At the r2SCAN+U level, Ba2BiFeO6 (R-3m) shows a V/N of 14.9 Å³ per atom.
At the DFT-r2SCAN level, Hg4OF6 (#227) shows a V/N of 15.4 Å³ per atom. In the lab, Hg4OF6 (P63mc) shows a volume of 14.19 Å³/atom (diffraction).